DFT results

MnNi2 (I4/mmm) by DFT (PBEsol) (remark: not the ground state) => formation energy per atom 0.0 eV atom⁻¹
Mg2AsBr (R3m) by r²SCAN+rVV10 (remark: doubtful) => directionally averaged hole effective mass (harmonic mean) 0.345 mₑ
Li2AgBi (No. 216), +1.5% uniaxial strain along [001] by WC => calculated band gap 0.0 eV
Co5Ni2Cu (No. 156) by EAM (force field) => K_0 168 GPa
SnGe2Se3 (No. 156) by HSE06 hybrid DFT => calculated band gap 0.4 eV
MoReS3Se (No. 156) by rev-vdW-DF2 => mean density of states in a window of roughly ±0.2 eV centred on E_F 0.407 states/eV per atom
ZrPtS2Se2, 2D sheet, +4.5% uniaxial strain along a shortest lattice vector by PET-OMAD-S (machine-learned potential) => strain energy 15.22 meV per atom, uniaxial stress as force per unit width (positive for tension) 3.060 N/m
BaMg2Bi2 (P-3m1) by r2SCAN meta-GGA => average volume per atom 34 Å³/atom [experimental value: volume 33.63 Å³/atom (diffraction)]